[HSEsol] HgCl2 (Pnma, #62): volume = 28 Å³ per atom; vs experiment: volume = 27.37 Å³/atom (diffraction)
[AM05] BaV2O5(SeO3) (Pnma): volume = 14 Å³ per atom; vs experiment: volume = 14.02 Å³/atom (296 K, diffraction)
[r2SCAN+D3] delta-NbN: volume = 11 Å³ per atom; vs experiment: volume = 10.50 Å³/atom (diffraction)
[DFT (PBEsol)] AlBr3 (P21/c) (remark: it relaxed far from the starting structure): volume = 39 Å³ per atom; vs experiment: volume = 33.86 Å³/atom (diffraction)
[vdW-DF-cx] spinel Fe2GeO4: volume = 10 Å³ per atom; vs experiment: volume = 10.63 Å³/atom (diffraction)
[RPBE] chalcopyrite ZnGeAs2: volume = 24 Å³ per atom; vs experiment: volume = 22.40 Å³/atom (diffraction)
[MS2] α-Co (P63/mmc, #194): volume = 11 Å³ per atom; vs experiment: volume = 11.08 Å³/atom (diffraction)
[rVV10] xenotime ErPO4: volume = 12 Å³ per atom; vs experiment: volume = 11.73 Å³/atom (diffraction)
[r2SCAN+D3] zinc-blende AlP (F-43m): volume = 20 Å³ per atom
[vdW-DF-cx] antifluorite Na2O: volume = 14 Å³ per atom; vs experiment: volume = 14.25 Å³/atom (diffraction)
[OFR2] Ni2ZrSn (Fm-3m): volume = 15 Å³ per atom; vs experiment: volume = 15.38 Å³/atom (diffraction)
[PBE+D3] AgTe (Pnma, #62): volume = 25 Å³ per atom; vs experiment: volume = 25.74 Å³/atom (diffraction)
[B3LYP] TiAu2 (I4/mmm, #139): volume = 18 Å³ per atom; vs experiment: volume = 16.74 Å³/atom (diffraction)
[hybrid DFT (HSE06)] RhSb3 (Im-3, #204): volume = 25 Å³ per atom; vs experiment: volume = 24.59 Å³/atom (diffraction)
[optB88-vdW] Nd2Zr2O7 (Fd-3m, #227): volume = 14 Å³ per atom; vs experiment: volume = 13.86 Å³/atom (diffraction)
[r2SCAN+D4] CsBi4Te6 (C2/m, #12): volume = 38 Å³ per atom; vs experiment: volume = 36.49 Å³/atom (293 K, diffraction)
[PET-OMat (a learned potential that was trained on PBE), at its own relaxed structure and not DFT's] Heusler Pd2HfIn: volume = 18 Å³ per atom
[BLYP] monoclinic Ga2O3: volume = 11 Å³ per atom; vs experiment: volume = 10.44 Å³/atom (273 K, diffraction)
[hybrid DFT (HSE06)] alpha-Li3BO3: volume = 9 Å³ per atom; vs experiment: volume = 8.74 Å³/atom (diffraction)
[DFT (r2SCAN)] delta-NbNi3: volume = 12 Å³ per atom; vs experiment: volume = 12.44 Å³/atom (diffraction)
[HSE06+D3] CrB-type ScSi (Cmcm, #63): volume = 17 Å³ per atom
[r2SCAN+D3] calcite-type FeCO3 (remark: D3 may have made this false): volume = 10 Å³ per atom; vs experiment: volume = 9.75 Å³/atom (diffraction)
[DFT (r2SCAN)] B11 TiAu: volume = 17 Å³ per atom; vs experiment: TiAu (Pm-3m): volume = 17.23 Å³/atom (diffraction)
[r2SCAN+rVV10] full-Heusler Ni2NbSn: volume = 14 Å³ per atom; vs experiment: volume = 14.58 Å³/atom (diffraction)
[HSEsol] La4FeSb2Se10 (Pbcm): volume = 25 Å³ per atom; vs experiment: volume = 25.19 Å³/atom (293 K, diffraction)
[PET-OMATPES (a learned potential that was trained on r2SCAN), at its own relaxed structure and not DFT's] LuAg2 (I4/mmm, #139): volume = 20 Å³ per atom
[RPBE] cubic CdTe: volume = 38 Å³ per atom; vs experiment: volume = 34.01 Å³/atom (diffraction)
[r2SCANh] K2Zn(CN)4 (Fd-3m): volume = 22 Å³ per atom; vs experiment: volume = 22.41 Å³/atom (diffraction)
[r2SCAN+D3] antifluorite Li2O: volume = 8 Å³ per atom; vs experiment: volume = 8.22 Å³/atom (diffraction)
[DFT (r2SCAN)] szomolnokite (FeSO4·H2O): volume = 10 Å³ per atom; vs experiment: volume = 10.12 Å³/atom (298 K, diffraction)
[optB88-vdW] LuIr2 (Fd-3m, #227): volume = 18 Å³ per atom; vs experiment: volume = 17.30 Å³/atom (diffraction)
[r2SCAN+rVV10] Tl4CdI6 (P4/mnc, #128): volume = 37 Å³ per atom; vs experiment: volume = 37.12 Å³/atom (diffraction)